According to PET-MAD-S 1.6 (machine-learned potential), SrCuGe in P63/mmc (-0.8% biaxial strain in the (11-20) plane) (remark: without LO-TO splitting) has a highest optical phonon frequency at Γ of 211 cm^-1.
According to PET-OMAD-S (machine-learned potential), HgCd4SSe4 in Imm2 (remark: without LO-TO splitting) has a highest optical phonon frequency at Γ of 252 cm^-1.
According to PET-OMat-S (machine-learned potential), Ga in #63 (under 9 GPa pressure) (remark: doubtful: it relaxed to a cell whose proportions differ from the given one's by over 8%; without LO-TO splitting) has a highest optical phonon frequency at Γ of 218 cm^-1. In the lab, Ga (Cmce) at ambient pressure shows a highest zone-centre phonon of 246 cm⁻¹ (Raman scattering).
According to PET-OMAD-S (machine-learned potential), Mg<sub>3</sub>Y<sub>2</sub>Hf in #123 (remark: without LO-TO splitting) has a highest optical phonon frequency at Γ of 237 cm^-1.
At the DFT-PBEsol level, Sn3Ge5 in P-4m2 (-0.75% biaxial strain in the (110) plane) (remark: without LO-TO splitting) shows a highest optical phonon frequency at Γ of 251 cm^-1.
At the r²SCAN+D3(BJ) level, In3GaSe3S in Cm (+1.5% uniaxial strain along [001], other dimensions held) (remark: without LO-TO splitting) shows a highest optical phonon frequency at Γ of 284 cm^-1.
At the DFT-PBEsol level, SrCd<sub>2</sub>PbTeSe<sub>3</sub> in #6 (remark: without LO-TO splitting) shows a highest optical phonon frequency at Γ of 198 cm^-1.
At the PET-MAD-S 1.6 (machine-learned potential) level, ZrWN in Imma (remark: without LO-TO splitting) shows a highest optical phonon frequency at Γ of 568 cm^-1.
At the DFT-r2SCAN level, Bi<sub>2</sub>O<sub>2</sub>Se in #139 (under 2.5 GPa pressure) (remark: without LO-TO splitting) shows a highest optical phonon frequency at Γ of 449 cm^-1.
According to DFT-PBEsol, Sc<sub>4</sub>Ga<sub>3</sub>N<sub>7</sub> in #71 (remark: without LO-TO splitting) has a highest optical phonon frequency at Γ of 671 cm^-1.
According to DFT-HSE06, Ca<sub>2</sub>Au<sub>2</sub>PSb in #156 (under 3 GPa pressure) (remark: without LO-TO splitting) has a highest optical phonon frequency at Γ of 239 cm^-1.
According to DFT-PBEsol, CaSrICl<sub>3</sub> in #160 (remark: without LO-TO splitting) has a highest optical phonon frequency at Γ of 198 cm^-1.
According to SevenNet-l3i5 (machine-learned potential), RbCa<sub>2</sub>TaO<sub>5</sub> in #71 (remark: without LO-TO splitting) has a highest optical phonon frequency at Γ of 706 cm^-1.
At the DFT-PBEsol level, LuZnPO in #166 ([1-100] axis strained by -2.4%, remaining dimensions unchanged) (remark: without LO-TO splitting) shows a highest optical phonon frequency at Γ of 483 cm^-1.
At the MACE-MPA-0 (machine-learned potential) level, RuCu2 in Immm (remark: without LO-TO splitting) shows a highest optical phonon frequency at Γ of 201 cm^-1.
At the CHGNet 0.3.0 (machine-learned potential) level, B27 TiSi ([100]–[010] shear strain: +2.25%) (remark: without LO-TO splitting) shows a highest optical phonon frequency at Γ of 359 cm^-1.
At the MACE-MPA-0 (machine-learned potential) level, Cd<sub>4</sub>Zn<sub>2</sub>Se<sub>2</sub>Te<sub>3</sub>S in #1 ((100) biaxial strain, ε = +2%) (remark: without LO-TO splitting) shows a highest optical phonon frequency at Γ of 242 cm^-1.
At the DFT-r2SCAN level, MgTe in F-43m (remark: without LO-TO splitting) shows a highest optical phonon frequency at Γ of 238 cm^-1. Experimentally, MgTe (phase not stated) has a zone-centre TO phonon of 235 cm⁻¹ (300 K, Raman spectroscopy).
According to DFT-r2SCAN, ordered Sc<sub>0.5</sub>In<sub>0.5</sub>N in #156 (under 4 GPa pressure) (remark: without LO-TO splitting) has a highest optical phonon frequency at Γ of 584 cm^-1.
According to MACE-MPA-0 (machine-learned potential), K<sub>2</sub>SrOsO<sub>6</sub> in #225 (remark: without LO-TO splitting) has a highest optical phonon frequency at Γ of 820 cm^-1.
According to PET-MAD-S 1.6 (machine-learned potential), Mo<sub>2</sub>W<sub>5</sub> in #166 (remark: without LO-TO splitting) has a highest optical phonon frequency at Γ of 211 cm^-1.
At the PET-OMAD-S (machine-learned potential) level, Sr<sub>2</sub>CaBN<sub>3</sub> in #123 (remark: without LO-TO splitting) shows a highest optical phonon frequency at Γ of 1666 cm^-1.
According to DFT-PBEsol, BaCaCu<sub>2</sub>P<sub>2</sub> in #164 (remark: without LO-TO splitting) has a highest optical phonon frequency at Γ of 280 cm^-1.
At the DFT-PBEsol level, Ag<sub>5</sub>In in #189 (remark: without LO-TO splitting) shows a highest optical phonon frequency at Γ of 170 cm^-1.